Computed values

Measurements on CsAlCl4 (Pnma) find a volume of 32.35 Å³/atom (diffraction). Within r²SCAN+rVV10, cesium aluminum chloride (I41/a) is found to have a volume of 32.5 Å³ per atom.